Calculated properties

compound; symmetry; case; theory; remark; result; expt.
Hg₂SnSiP₄; I-4, No. 82; -; PBE0; -; computed smallest direct gap 1.821 eV; -
KZn₄As₃; P4/mmm, No. 123; -; B1WC; -; computed smallest direct gap 0.848 eV; -
Mg₃Al₂SiO₈; Cm, No. 8; -; WC; -; computed smallest direct gap 3.609 eV; -
Sr₂AlGaSn₂H₂; P3m1, No. 156; lattice fixed to that of Ba₂AlGaSn₂H₂; HSE06; -; computed smallest direct gap 0.935 eV; -
C₁₈H₁₀F₆; P-1, No. 2; under 2 GPa; LDA; -; computed smallest direct gap 1.216 eV; -
Fr₂PtH₄; I4/mmm, No. 139; -; M06-SX; -; computed smallest direct gap 3.566 eV; -
LaSF; P4/nmm; +1% biaxial strain in the (001) plane; PBEsol; -; computed smallest direct gap 1.345 eV; unstrained LaSF (tetragonal, PbFCl type, P4/nmm): optical gap 3.0 eV (diffuse reflectance)
CsMg₄SbP₂; P4/mmm, No. 123; -; CAM-B3LYP; -; computed smallest direct gap 4.382 eV; -
GaSH; P1, No. 1; -; rev-vdW-DF2; -; computed smallest direct gap 2.416 eV; -
KBrCl₆; C2/m, No. 12; strained +1.5% in shear between [100] and [010]; revPBE0; doubtful: the step to a band edge, which was taken from another method's bands, may not hold here; computed smallest direct gap 4.123 eV; -
CuAgHgSiS4; I-4; -; HSE06; -; computed smallest direct gap 1.579 eV; -
GaAl₃P₂Sb₂; Cm, No. 8; (001) biaxial strain, ε_∥ = +3%, ε_⊥ = 0; DD-r²SCANH; -; computed smallest direct gap 0.949 eV; -
Ge₄Zn₂O₄Br₃Cl; P1, No. 1; under 4 GPa; LDA; -; computed smallest direct gap 2.115 eV; -
Ta₂O₅; Cmmm, No. 65; strained +3.6% in shear between [001] and [100]; HSE06; -; "computed smallest direct gap 4.218 eV; energy relative to the unstrained cell 3.790 meV/atom; shear stress 2.457 GPa"; unstrained Ta2O5 (Amm2): band gap 4.0 eV (powder, diffuse reflectance)
ordered Ge₀.₆₂₅Si₀.₃₇₅; P-4m2, No. 115; -; LDA; -; computed smallest direct gap 0.415 eV; -
CsMg3CdP3; Pmm2; -; HSE06; -; computed smallest direct gap 2.114 eV; -
K₂SI₃Br₃; Fmm2, No. 42; (001) biaxial strain, ε_∥ = +2.4%, ε_⊥ = 0; HSE06; -; computed smallest direct gap 1.953 eV; -
CuInSi₂O₆; R3, No. 146; (0001) biaxial strain, ε_∥ = +1%, ε_⊥ = 0; HSE06; -; "computed smallest direct gap 2.333 eV; energy relative to the unstrained cell 3.073 meV/atom; mean in-plane stress, positive in tension 5.434 GPa"; -
wurtzite CdS; P63mc; -; HSE06; -; computed smallest direct gap 2.197 eV; band gap 2.42 eV
Mg2HgSSe2; Cmc21; -; HSE06; -; computed smallest direct gap 2.578 eV; -
CaBNO5; P3121; -; HSE06; -; computed smallest direct gap 5.252 eV; -
NiZnC₄N₄; P4₂/mcm, No. 132; under 3 GPa; PBEsol; -; computed smallest direct gap 3.095 eV; -
MgHg₃Se₂Te₂; Cmm2, No. 35; -; HSE06; -; "computed smallest direct gap 0.676 eV; median energy of the optical transitions 3.764 eV"; -
BiSb₃S₃Te₃; Pm, No. 6; -; r²SCAN+D3(BJ); -; computed smallest direct gap 0.415 eV; -
MgCdSn₂Sb₄; I-4, No. 82; lattice fixed to that of MgZnSn₂Sb₄; HSE06; -; computed smallest direct gap 0.825 eV; -
KBiSn₂O₆; R3, No. 146; lattice fixed to that of KBiTi₂O₆; DSH; -; "computed smallest direct gap 5.756 eV; median energy of the optical transitions 10.90 eV"; -
C₄H₇I₂NTe₂; Cc, No. 9; +3.6% uniaxial strain parallel to [001]; MS1; -; computed smallest direct gap 2.304 eV; -
C₁₄H₁₄N₄O₄; P-1, No. 2; under biaxial strain of +3% in the (100) plane; GAM; -; computed smallest direct gap 1.691 eV; -
CaSn₂S₃; P-3m1, No. 164; -; r²SCANh+SOC; -; "computed smallest direct gap 0.996 eV; median energy of the optical transitions 4.031 eV"; -
MgAu₂GeSe₄; I-42m, No. 121; -; PBEsol0; -; computed smallest direct gap 0.637 eV; -
MgLu₂SiSe₆; R-3, No. 148; -; r²SCANh; -; computed smallest direct gap 1.520 eV; -
C₁₈Br₆; Fdd2, No. 43; under 4.5 GPa; HSE06+D3(BJ); -; computed smallest direct gap 1.881 eV; -